DFT results

Formula, Space group, Method, Remark, Result, measured
orthorhombic lithium metagermanate, Cmc2_1, RPBE, without LO-TO splitting, highest optical phonon frequency at Γ 750 cm-1, -
V2CAs, P63/mmc, AM05, -, lattice parameter along the a axis 3.062 Å; c 11.299 Å, "a = 3.113 Å (powder, X-ray diffraction)"